Formula; Space group; Method; Result; measured
Mg4IrAgSn2; P-6m2; DFT-r2SCAN; "density 6.537 g/cm³; mean distance to the nearest neighbour 2.719 Å; lattice constant a 4.623 Å; lattice constant c 8.710 Å; mean distance from the Ag site to its 11 nearest neighbours 2.969 Å"; -
Cu3Au-type MnPt3; -; DFT-r2SCAN; "lattice constant a 3.909 Å; density 17.79 g/cm³; mean distance to the nearest neighbour 2.764 Å; shortest distance from Pt to its first shell of neighbours 2.764 Å; longest distance from Pt to its first shell of neighbours 2.764 Å"; a = 3.897 Å (diffraction)